DFT results

According to PET-MAD-S 1.6 (machine-learned potential), Cu$_{2}$HgPbTe$_{4}$ (space group I$\bar{4}$2m) (remark: without LO-TO splitting) has a maximum zone-center phonon frequency (no LO-TO splitting) of 169 1/cm.
According to GFN1-xTB (tight binding), 3R-MoS$_{2}$ (space group R3m) (remark: doubtful: it relaxed to a cell whose proportions differ from the given one's by over 8%) has a volume of 17.8 A^3/atom. When it is measured, the volume is 17.68 Å³/atom (diffraction).
At the r2SCAN meta-GGA level, K$_{2}$WCl$_{6}$ (space group Fm$\bar{3}$m) (-0.5% biaxial strain parallel to (001)) shows a mass density of 3.392 g cm⁻³, a mean distance to the closest neighbouring atom of 2.606 Å, a shortest center-to-vertex distance in the Cl coordination polyhedron of 2.366 Å, a maximum distance from Cl to its first-shell neighbors of 2.371 Å and a strain along the (001) plane normal of 0.581 %.
At the PBE+D3(BJ) level, Td-WTe$_{2}$ (under uniaxial strain of -1% in the [010] direction) shows a volume of 24.7 A^3/atom.
At the r2SCAN meta-GGA level, MnRu$_{2}$Co (space group Imm2) (lattice fixed to that of MnFe$_{2}$Co) shows a calculated energy band gap of 0.00 eV.
At the SevenNet-0 (machine-learned potential) level, PbZnSe$_{2}$ (space group R$\bar{3}$m) shows an enthalpy of formation of -0.46 eV per atom.
At the PET-OMAD-S (machine-learned potential) level, ordered Pt$_{2}$Ge$_{1.5}$Si$_{1.5}$ (space group P$\bar{6}$m2) (under uniaxial strain of +3% in the [11$\bar{2}$0] direction) shows a strain energy of 3.658 meV per atom and a uniaxial normal stress (compression negative) of 2.272 GPa.
At the WC level, Co$_{3}$Ru$_{2}$Si$_{10}$ (space group I4/mmm) shows a calculated energy band gap of 0.00 eV.
At the PET-OMAD-S (machine-learned potential) level, ordered Sn$_{0.5}$Ge$_{0.5}$Te (space group Fd$\bar{3}$m) shows an enthalpy of formation of -0.19 eV per atom.
At the PET-OMat-S (machine-learned potential) level, polar orthorhombic ZrO$_{2}$ shows a volume of 11.6 A^3/atom. In experiments on ZrO2 (Pca21), the volume is 11.28 Å³/atom (diffraction).
At the Stillinger-Weber (force field) level, Cd3S2Se (space group P3m1) (-3% biaxial strain in the (0001) plane, other dimensions held) (remark: without LO-TO splitting) shows a maximum zone-center phonon frequency (no LO-TO splitting) of 391 1/cm.
At the r2SCAN meta-GGA level, Cu3NbTe2S2 (space group Cmm2) shows a mass density of 5.327 g cm⁻³, a mean distance to the closest neighbouring atom of 2.397 Å, a lattice parameter along the a axis of 7.960 Å, a cell length b of 8.292 Å, a c of 5.695 Å and an average distance from the Te site to its 4 nearest neighbors of 2.624 Å.